orthorhombic KVCl3 (Pnma) by r2SCAN+rVV10 -> maximum atomic magnetic moment μ_max 2.37 Bohr magnetons, magnetization 0.00 T, ferromagnetic stabilization energy relative to the lowest competing magnetic order -141 meV per magnetic atom
MnSeO4 (Cmcm) by r2SCAN+U -> maximum atomic magnetic moment μ_max 4.22 Bohr magnetons, magnetization 0.00 T, ferromagnetic stabilization energy relative to the lowest competing magnetic order -11 meV per magnetic atom; vs measured: ordered moment = 4.76 μB (α, NiSO4 type, for Mn, 5 K, neutron diffraction)
monoclinic Li3Ni2CoO6 (C2) by r²SCAN -> maximum atomic magnetic moment μ_max 1.62 Bohr magnetons, magnetization 0.00 T, ferromagnetic stabilization energy relative to the lowest competing magnetic order -3 meV per magnetic atom
Ca2FeIrO6 (C2/m) by r²SCAN -> maximum atomic magnetic moment μ_max 3.75 Bohr magnetons, magnetization 0.00 T, Fermi-level spin polarization magnitude 0.0 %, ferromagnetic stabilization energy relative to the lowest competing magnetic order -29 meV per magnetic atom
L12-ordered NiPd3 by r²SCAN -> maximum atomic magnetic moment μ_max 1.05 Bohr magnetons, magnetization 0.42 T, Fermi-level spin polarization magnitude 71 %, ferromagnetic stabilization energy relative to the lowest competing magnetic order 77 meV per magnetic atom
orthorhombic GdWMoB6 (Pmma) by r²SCAN -> maximum atomic magnetic moment μ_max 6.93 Bohr magnetons, magnetization 0.88 T, Fermi-level spin polarization magnitude 1 %, ferromagnetic stabilization energy relative to the lowest competing magnetic order 5 meV per magnetic atom
tetragonal MgMn2Ni4Al (I41/amd) by r²SCAN -> maximum atomic magnetic moment μ_max 3.69 Bohr magnetons, magnetization 1.20 T, Fermi-level spin polarization magnitude 42 %, ferromagnetic stabilization energy relative to the lowest competing magnetic order 69 meV per magnetic atom
orthorhombic EuIrSnGe (Cmc21) by r²SCAN -> maximum atomic magnetic moment μ_max 6.76 Bohr magnetons, magnetization 0.00 T, Fermi-level spin polarization magnitude 0.0 %, ferromagnetic stabilization energy relative to the lowest competing magnetic order -2 meV per magnetic atom
rhombohedral Cs2NaCeF6 (R-3m) by r2SCAN+U (remark: the magnetic order is undecided) -> maximum atomic magnetic moment μ_max 0.93 Bohr magnetons, magnetization 0.06 T, ferromagnetic stabilization energy relative to the lowest competing magnetic order 0.0 meV per magnetic atom
tetragonal Ba2AgWO6 (I4/m) by r²SCAN -> maximum atomic magnetic moment μ_max 0.41 Bohr magnetons, magnetization 0.00 T, ferromagnetic stabilization energy relative to the lowest competing magnetic order -8.4 meV per magnetic atom
tetragonal AgVOF5 (P4) by r2SCAN+U+rVV10 -> maximum atomic magnetic moment μ_max 0.38 Bohr magnetons, magnetization 0.00 T, ferromagnetic stabilization energy relative to the lowest competing magnetic order -40 meV per magnetic atom
monoclinic Ni2PdCl6 (P21/m) by r2SCAN+rVV10 -> maximum atomic magnetic moment μ_max 1.59 Bohr magnetons, magnetization 0.00 T, ferromagnetic stabilization energy relative to the lowest competing magnetic order -5 meV per magnetic atom
tetragonal MnCrF6 (I4/mmm) by r²SCAN -> maximum atomic magnetic moment μ_max 3.22 Bohr magnetons, magnetization 0.00 T, ferromagnetic stabilization energy relative to the lowest competing magnetic order -37 meV per magnetic atom
orthorhombic Re2CoRu (Pmm2) by r²SCAN -> maximum atomic magnetic moment μ_max 1.23 Bohr magnetons, magnetization 0.00 T, Fermi-level spin polarization magnitude 0.0 %, ferromagnetic stabilization energy relative to the lowest competing magnetic order -57 meV per magnetic atom
monoclinic Cs2CoO3 (C2/m) by r²SCAN -> maximum atomic magnetic moment μ_max 2.72 Bohr magnetons, magnetization 0.00 T, ferromagnetic stabilization energy relative to the lowest competing magnetic order -122 meV per magnetic atom
tetragonal Mn4AuZn (P4/mmm) by r²SCAN -> maximum atomic magnetic moment μ_max 3.94 Bohr magnetons, magnetization 0.00 T, Fermi-level spin polarization magnitude 0.0 %, ferromagnetic stabilization energy relative to the lowest competing magnetic order -274.5 meV per magnetic atom
monoclinic Pt3VO8 (P2/m) by r²SCAN -> maximum atomic magnetic moment μ_max 0.81 Bohr magnetons, magnetization 0.00 T, ferromagnetic stabilization energy relative to the lowest competing magnetic order -18 meV per magnetic atom
rhombohedral CuNiF6 (R-3) by r2SCAN+rVV10 (remark: the magnetic order is undecided) -> maximum atomic magnetic moment μ_max 1.05 Bohr magnetons, magnetization 0.14 T, Fermi-level spin polarization magnitude 100 %
orthorhombic Cs2RbOsO6 (Fmm2) by r²SCAN -> maximum atomic magnetic moment μ_max 0.79 Bohr magnetons, magnetization 0.06 T, ferromagnetic stabilization energy relative to the lowest competing magnetic order 0.0 meV per magnetic atom
orthorhombic NaNiO2 (Imma) by r2SCAN+U (remark: the magnetic order is undecided) -> maximum atomic magnetic moment μ_max 1.56 Bohr magnetons, magnetization 0.21 T, Fermi-level spin polarization magnitude 16 %; vs measured: NaNiO2 (monoclinic Jahn-Teller distorted layered structure, C2/m): ordered moment = 1 μB (powder, for Ni, neutron diffraction)
cubic MnPdF6 (Fm-3m) by r2SCAN+U -> maximum atomic magnetic moment μ_max 2.81 Bohr magnetons, magnetization 0.48 T, ferromagnetic stabilization energy relative to the lowest competing magnetic order 65 meV per magnetic atom
Mn2Ni4AlGe (P4/mmm) by r²SCAN -> maximum atomic magnetic moment μ_max 3.67 Bohr magnetons, magnetization 1.10 T, Fermi-level spin polarization magnitude 38 %, ferromagnetic stabilization energy relative to the lowest competing magnetic order 91 meV per magnetic atom
LiTiSi2O6 (C2/c) by r2SCAN+U (remark: the magnetic order is undecided) -> maximum atomic magnetic moment μ_max 0.71 Bohr magnetons, magnetization 0.11 T, ferromagnetic stabilization energy relative to the lowest competing magnetic order 0.0 meV per magnetic atom
monoclinic NbVO3(OH) (Cc) by r2SCAN+U -> maximum atomic magnetic moment μ_max 2.06 Bohr magnetons, magnetization 0.49 T, ferromagnetic stabilization energy relative to the lowest competing magnetic order 3 meV per magnetic atom